Task: estimate the phonons alone in PBEsol, at 300 K result for CaAuSn (space group F4̄3m).
Answer: mean free path of electrons at 300 K 5.1 nm

Task: estimate the r²SCAN+rVV10, calibrated result for Cs₂SbBr₆ (space group Fm3̄m).
Answer: isomer shift of ¹²¹Sb -4.28 mm/s

Q: What does r2SCAN meta-GGA give for PdPtGa (space group Pnma)?
A: The volume is 14.8 Å³/atom.

Task: estimate the r2SCAN meta-GGA result for CuCl (space group P-3m1).
Answer: density 4.16 g/cm³, energy above competing phases 87 meV/atom and cohesive energy 3.12 eV/atom
In experiments on CuCl (F-43m), the cohesive energy is 143 kcal/mol. In experiments on CuCl (γ, zincblende, F-43m), the density is 4.14 g/cm³.

Task: estimate the r²SCAN+rVV10 result for RbTa₂O₂Cl₄ (space group Pmm2).
Answer: density 5.19 g/cm³, energy above competing phases 162 meV/atom, cohesive energy 5.25 eV/atom and states at Fermi level 0.17 per eV per atom

Q: What does r²SCAN+rVV10, averaged at 300 K give for α-SnSe (space group Pnma)?
A: The mean hole mass is 0.35 mₑ.
As measured, it has a hole mass of 0.35 m_e (photoemission).

Task: estimate the r²SCAN+rVV10 result for Na4In2H (space group Cmmm).
Answer: volume 23.4 Å³/atom

Task: estimate the r²SCAN+rVV10 result for LiInSiTe₄ (space group I4̄).
Answer: volume 33.2 Å³/atom

Task: estimate the r²SCAN+rVV10 result for CsLuS2 (space group R-3m).
Answer: net moment 0.00 μB/atom

Q: What does the Bethe-Salpeter equation (on r²SCAN's bands) give for CuMg₂I₂Br₃ (space group P2₁/m) (gap: HSE06)?
A: The binding energy of the lowest singlet exciton by the Bethe-Salpeter equation is 0.638 eV.

Task: estimate the r2SCAN meta-GGA result for Zr₂Nb₃Al (space group R3̄m).
Answer: density 6.88 g/cm³, cohesive energy 5.86 eV/atom and states at Fermi level 1.166 per eV per atom

Task: estimate the r2SCAN meta-GGA result for KPd2O3 (space group R-3m).
Answer: volume 16.6 Å³/atom
Measurements on it find a volume of 16.66 Å³/atom (293 K, diffraction).

Q: What does r2SCAN meta-GGA give for Ce₂ON₂ (space group P3̄m1)?
A: The energy of formation is -2.23 eV/atom.

Q: What does GW (G0W0@r²SCAN) give for RbAlSe2 (space group I-42d)?
A: The calculated band gap is 4.52 eV.

Task: estimate the DFT (PBEsol) result for TlPb₃ (space group Pm3̄m).
Answer: logarithmic mean energy of the phonons that couple 5.3 meV, London penetration depth without defects 34 nm, coherence length without defects 185 nm, spread of the superconducting gap over the Fermi surface 32 % and product of λ and the phonons' mean square energy 40 meV²

Task: estimate the r2SCAN meta-GGA result for MoRe₂Si (space group Fm3̄m).
Answer: net moment 0.00 μB/atom

Task: estimate the HSE06 hybrid DFT result for KAsF₆ (space group R3̄).
Answer: calculated least direct gap 8.42 eV

Q: What does r²SCAN+rVV10 give for RbMgHF₂ (space group P6₃/mmc)?
A: The energy of formation is -2.51 eV/atom.

Task: estimate the r2SCAN meta-GGA result for NaInBi₂ (space group P4/mmm).
Answer: volume 28.9 Å³/atom

Task: estimate the r2SCAN meta-GGA result for Sc₂MgIn (space group Fm3̄m).
Answer: net moment 0.00 μB/atom

Q: What does HSE06 hybrid DFT give for Mn₃SeS₂ (space group Immm)?
A: The calculated band gap is 2.54 eV.

Task: estimate the vdW-DF3-opt2 result for Cs₅Ag₃Cl₄ (space group P3̄m1) (spin-unpolarized).
Answer: calculated band gap 0.00 eV

Task: estimate the r²SCAN+rVV10 result for Zr2PI2 (space group P-3m1).
Answer: net moment 0.00 μB/atom

Task: estimate the r²SCAN+rVV10 result for CaHgCl4 (space group P21/c).
Answer: density 3.95 g/cm³, energy above competing phases 41 meV/atom and cohesive energy 3.15 eV/atom

Task: estimate the a learned potential, which relaxed it where DFT didn't result for LaAuGa (space group I4₁md).
Answer: volume, as a learned potential alone relaxes it 23.90 Å³ per atom, formation energy, as a learned potential alone relaxes it -0.770 eV per atom and energy above rivals, as a learned potential alone relaxes it 80 meV per atom

Task: estimate the DFT (PBEsol) result for MoH₂ (space group Fm3̄m).
Answer: logarithmic mean energy of the phonons that couple 19.3 meV, London penetration depth without defects 36 nm, coherence length without defects 45 nm, spread of the superconducting gap over the Fermi surface 38 % and product of λ and the phonons' mean square energy 1493 meV²

Q: What does r²SCAN+rVV10 give for SrAu₄Zn₂ (space group I4/mmm)?
A: The energy of formation is -0.46 eV/atom.

Q: What does HSE06 hybrid DFT give for ZnSiO₃ (space group R3̄c)?
A: The calculated band gap is 5.84 eV.

Task: estimate the HSE06 hybrid DFT result for CaAl₄O₇ (space group R3̄).
Answer: calculated band gap 5.06 eV

Task: estimate the r²SCAN+rVV10 result for Rb₅K₇Se₆ (space group Amm2).
Answer: lowest optical vibration 18 cm⁻¹, highest vibration at Γ, with the longitudinal shift 171 cm⁻¹ and frequency of K in step with its own copies 95 cm⁻¹

Task: estimate the r2SCAN meta-GGA result for PtAg₄AlO₂ (space group P3̄m1).
Answer: energy of formation -1.09 eV/atom

Q: What does r2SCAN meta-GGA give for CaCdSi₂P₄ (space group I4̄)?
A: The net moment is 0.00 μB/atom.